Ga3B2Sb5 (I-4m2, tetragonal) | DFT (r2SCAN) | formation enthalpy 0.1 eV atom⁻¹
Zr2WAg (P4/mmm, tetragonal) | RPA@r2SCAN | formation enthalpy 0.0 eV atom⁻¹
KBaBi (F-43m) | RPA@r2SCAN | formation enthalpy -0.8 eV atom⁻¹
Fr2AsOF5 (I4mm, tetragonal) | DFT (r2SCAN) | formation enthalpy -2.5 eV atom⁻¹
La10Ag8LiZn (I4/mmm, tetragonal) | r2SCAN+SOC (remark: doubtful: it includes the strain energy of another functional's geometry) | formation enthalpy -0.2 eV atom⁻¹
monoclinic indium(II) selenide | RPA@r2SCAN | formation enthalpy -0.6 eV atom⁻¹; vs experiment: InSe (R3m): formation enthalpy -118 kJ/mol (at 298 K)
Sr2Au6Sn (C2/m, monoclinic) | DFT-PBEsol | formation enthalpy -0.5 eV atom⁻¹
Y4AsP2Se (P2/m, monoclinic) | DFT (r2SCAN) | formation enthalpy -2.0 eV atom⁻¹
gallium orthotantalate (C2/m, monoclinic) | SCAN (remark: doubtful: it includes the strain energy of another functional's geometry) | formation enthalpy -2.7 eV atom⁻¹
SrAuO2 (P4/mmm) | DFT (r2SCAN) | formation enthalpy -1.6 eV atom⁻¹
Pb4CdSe5 (R-3m, rhombohedral) | hybrid DFT (HSE06) | formation enthalpy -0.6 eV atom⁻¹
Pd4Ge (P4/nbm, tetragonal) | hybrid DFT (HSE06) | formation enthalpy -0.5 eV atom⁻¹